Simulation summary

- BiIn4Se3 in I4/mmm: r2SCAN+rVV10 net magnetic moment μ 0.00 μB/atom
- La5Se7 in C2/m: r2SCAN meta-GGA heat of formation -2.31 eV atom⁻¹
- Sr2Sn in Pnma, plane: (1 0 0), donors: 5, acceptors: 5, bias: 0.3, permittivity: 101.0: HSE06 with spin-orbit coupling calculated difference between the lowest direct and fundamental band gaps (E_dir − E_g) 0.00 eV, electron density-of-states effective mass on the n side 0.35 mₑ
- Cu2BeSiTe4 in I-42m: r2SCAN meta-GGA density 5.58 g/cm³, energy above the lowest-energy combination of other phases 35 meV/atom, atomization energy per atom 3.35 eV atom⁻¹
- LiSc4Ni3 in I4/mmm: r2SCAN meta-GGA shear modulus μ 40 GPa, modulus of elasticity 104 GPa
- RbY(TeO3)2 in Pnma: HSE06 hybrid DFT calculated energy band gap 4.29 eV
- Ti4Ir3 in I4/mmm: r2SCAN meta-GGA root-mean-square band velocity at E_F 3.00 10⁵ m/s, plasma frequency along the a axis 3.54 eV, ω_p,b 3.54 eV, ω_p (E ∥ c) 2.62 eV
- Y5Se5S2 in C2/m: r2SCAN+rVV10 compression modulus 76 GPa
- ScCo2B2 in I4/mmm: r2SCAN meta-GGA V/N 10.1 Å³/atom
- CuMg2InS4 in I-42m, bands: hse06, direction: fastest, kelvin: 600, field: 100, length: 50, screening: 0.0239: ensemble Monte Carlo (on r2SCAN's valleys corrected by HSE06, with an input set by hand) (remark: with an input chosen by hand) electron ⟨v⟩ over the first 50 nm travelled at F = 100 kV/cm and T = 600 K 1.66 10⁷ cm/s, electron mobility parallel to the electric field at 600 K (Monte Carlo) 340 cm2/V·s
- ThSn2 in Cmcm, (021) surface: r2SCAN+rVV10 surface energy γ 1.08 J/m^2
- BaCaMgP2 in Cmc2_1: r2SCAN meta-GGA a-axis lattice thermal conductivity at 300 K (r2SCAN, phonon BTE) 3.61 W/m-K, b-axis lattice thermal conductivity at 300 K from the Boltzmann transport equation with r2SCAN 2.04 W/m-K, κ_L,c(300 K) from DFT (r2SCAN) + phonon BTE 2.59 W/m-K, r2SCAN BTE mean free path Λ_50 at 50% thermal conductivity accumulation at 300 K 33.7 nm, directionally averaged lattice thermal conductivity κ_l at 300 K for a monoisotopic composition (Peierls–Boltzmann equation, r2SCAN) 2.78 W/m-K, relative weight of four-phonon processes in the scattering of heat-conducting phonons at 300 K (r2SCAN Boltzmann transport) 5.7 %
- CaMg2Bi2 in P-3m1: HSE06 hybrid DFT lattice thermal conductivity (LTC) along the highest-LTC direction, HSE06-BTE, 300 K 4.59 W/m-K
- zircon-type HoAsO4: HSE06 hybrid DFT ω_max(Γ) in HSE06 without LO-TO splitting 908 cm^-1, maximum IR mode intensity calculated with HSE06 1563 km/mol per formula unit, volume-normalized sum of all IR mode intensities calculated with HSE06 49.23 km/mol per Å³, HSE06 intensity of the strongest IR band as a share of the total IR intensity 41 %, strongest IR-active phonon frequency from the HSE06 hybrid functional 810 cm^-1; vs expt.: highest zone-centre phonon = 895 cm⁻¹ (polarised Raman)
- pseudobrookite-type Al2TiO5: G₀W₀@r2SCAN calculated E_g,dir − E_g (G0W0, no excitonic effects) 0.23 eV
- Sc4In3Al in P4/mmm: DFT-LDA heat of formation -0.52 eV atom⁻¹
- Ba2NdAlO5 in P2_1: a fit to the RPA's screening (on r2SCAN's bands) range-separation parameter μ 1.35 Å⁻¹
- Ba2Rh2Sn in Immm: r2SCAN+rVV10 shear modulus μ 19 GPa, modulus of elasticity 51 GPa
- Cu2B2Te3Se in C2, temperature: 300, mass of: Te, mass: 32.1: Boltzmann equation in r2SCAN, with Te's mass set to 32.1 directionally averaged κ_L at 300 K from the r2SCAN phonon BTE with one element's mass altered 7.79 W/m-K, lattice thermal conductivity along the most conductive direction at 300 K (BTE, r2SCAN, atomic mass of one element changed) 8.61 W/m-K, lattice thermal conductivity along the least conductive direction at 300 K (BTE, r2SCAN, one element's atomic mass modified) 7.03 W/m-K, r2SCAN-BTE phonon thermal conductivity anisotropy factor (highest/lowest direction) at 300 K after changing the atomic mass of one element 1.22, direction-averaged κ_L at 300 K without isotope scattering (r2SCAN phonon BTE, modified atomic mass for one element) 7.95 W/m-K, r²SCAN BTE mode-averaged phonon linewidth normalized by frequency at 300 K with mass substitution on one element 1.34 %
- Cu2HgSiTe3S in Cm, (111) surface: r2SCAN meta-GGA surface energy γ 0.33 J/m^2
- SrCa3O4 in C2/m: r2SCAN+U density 3.86 g/cm³, energy above the lowest-energy combination of other phases 24 meV/atom
- InAsO3 in R3m: r2SCAN meta-GGA longitudinal sound velocity along the fastest direction 5.78 km s⁻¹, minimum acoustic velocity v_min over all propagation directions 1.83 km s⁻¹
- Ca4GaSi3 in Pmm2: r2SCAN+rVV10 heat of formation -0.62 eV atom⁻¹
- In5As3Se3 in Cm, start: r²SCAN, carriers: holes: G₀W₀@r2SCAN G₀W₀ quasiparticle hole mass in the direction of smallest mass 0.22 mₑ, m_h* (G0W0, heaviest direction) 2.05 mₑ, assured hole DOS mass m_dh from single-shot GW 0.48 mₑ, p-type Fermi surface complexity factor N_v*K* from G0W0 1.4, assured Fermi surface complexity factor for holes from G0W0 1.4